First-principles data

| Formula | Space group | System | Theory | Remark | Result | lab value |
|---|---|---|---|---|---|---|
| barium manganese sulfide (Ba3Mn2S6) | I4/mmm, no. 139 | moments aligned ferromagnetically | BEEF-vdW | doubtful: it includes the strain energy of another functional's geometry | formation energy from the elements -1.53 eV/atom | - |
| CH3F | P21/c, no. 14 | - | HSE06+D3(BJ) | - | average electron effective mass 1.03 m0 | - |
| C4H4N8O2 | P21/c, no. 14 | pressure: 6 GPa | r2SCAN+D3(BJ) | - | volume 8.2 Å³/atom | C4H4N8O2 (P21/c) at ambient pressure: volume 10.03 Å³/atom (153 K, diffraction) |
| K2PbCl4 | C2/m | - | WC | - | theoretical band gap 3.31 eV | - |
| manganese nickel chloride (MnNiCl6) | P-31m, no. 162 | - | HLE16 | doubtful | hole effective mass m_h* harmonically averaged over directions 2.721 m0 | - |
| stannite InMn2CuSe4 | - | [110] axis strained uniaxially by -0.5% | HSE | - | average electron effective mass 0.20 m0 | - |
| BaCuPS4 | I-4 | +3% biaxial strain in the (001) plane | Hartree-Fock | - | theoretical band gap 10.21 eV | - |
| lanthanum copper germanide (LaCuGe) | P-6m2, no. 187 | +1.5% equibiaxial strain in (0001) | HSE | - | lowest optical phonon frequency at Γ (imaginary shown as negative) 91.13 1/cm | - |
| Ta-Zn-Cd-In compound TaZnCd2In3 | C2/m, no. 12 | - | vdW-DF | - | density of electronic states g(E) within roughly 0.2 eV on either side of the Fermi level 0.271 states/eV per atom | - |
| C14H14Cl2N2O4Pt | C2/c, no. 15 | pressure: 4.5 GPa | PET-OMat-S+D3(BJ) (machine-learned potential) | - | volume 9.0 Å³/atom | C14H14Cl2N2O4Pt (C2/c) at ambient pressure: volume 10.99 Å³/atom (150 K, diffraction) |
| A-type Gd2O3 | - | [11-20], [1-100] shear strain component = +3.6% | HSE06+BSE | doubtful: the k-points may have missed a band edge, or a crossing of bands | energy of the first bright exciton 5.233 eV | - |
| Gd-Sc-Sn compound GdScSn | I4/mmm, no. 139 | - | PET-OMat-S (machine-learned potential) | - | G_VRH 29.79 GPa; modulus of elasticity (Hill average) 75.41 GPa; elastic stiffness c11 77.76 GPa; elastic stiffness c12 42.60 GPa; elastic stiffness c13 32.70 GPa; elastic stiffness c33 114.2 GPa | - |
| ordered MnIn0.5Ga0.5 | P4/mmm, no. 123 | - | GGA-PBEsol | - | formation energy from the elements 0.09 eV/atom | - |
| InGeP | P63mc, no. 186 | - | r²SCAN | - | density of electronic states g(E) within roughly 0.2 eV on either side of the Fermi level 0.371 states/eV per atom | - |
| copper cadmium tin selenide (Cu2CdSnSe4) | Pmm2, no. 25 | - | vdW-DF-C09 | doubtful: it includes the strain energy of another functional's geometry | energy relative to the I-42m ordering 27.82 meV atom⁻¹ | - |
| LaSeH | P-6m2, no. 187 | - | GGA-PBEsol | without LO-TO splitting | top zone-centre optical mode 1043 1/cm | - |
| MnNaAsO4 | I-4, no. 82 | parallel spin alignment | r²SCAN | - | largest local magnetic moment (spin contribution) 4.453 μB | - |
| ordered MnSe0.5Te0.5 | Cm, no. 8 | - | MGGAC | - | theoretical band gap 2.15 eV | MnSe0.5Te0.5 (alloy, P63mc): band gap 2.7 eV (film, UV-visible optical transmission) |
| GaHg2CuSe3S | Cm, no. 8 | - | GGA-PBEsol | - | volume 24.1 Å³/atom | - |
| zinc lanthanum silicide (Zn2LaSi2) | P4/mmm, no. 123 | - | AM05 | - | density of electronic states g(E) within roughly 0.2 eV on either side of the Fermi level 0.343 states/eV per atom | - |
| Fe-Ir-Pd-Ni compound Fe3Ir2PdNi6 | Pmm2, no. 25 | +2.4% equibiaxial strain in (001) | SevenNet-l3i5 (machine-learned potential) | - | volume 12.4 Å³/atom | - |
| rhombohedral WS2 | - | [1-100], [11-20] shear strain component = +3% | TASK | doubtful | average electron effective mass 0.61 m0 | - |
| In2Ga3P4Sb | Cm | +2.4% uniaxial strain along [010] | LAK | - | theoretical band gap 1.42 eV | - |
| Ta-Mn-Ni compound TaMnNi6 | P4/mmm, no. 123 | - | rVV10 | - | elastic stiffness c13 154.3 GPa; elastic stiffness c33 278.2 GPa; elastic stiffness c44 126.2 GPa; largest local magnetic moment (spin contribution) 3.484 μB; magnetocrystalline anisotropy K per atom (K > 0 for an easy axis) -0.004 meV atom⁻¹; MCA energy density (+ easy axis, − easy plane) -0.048 MJ/m³ | - |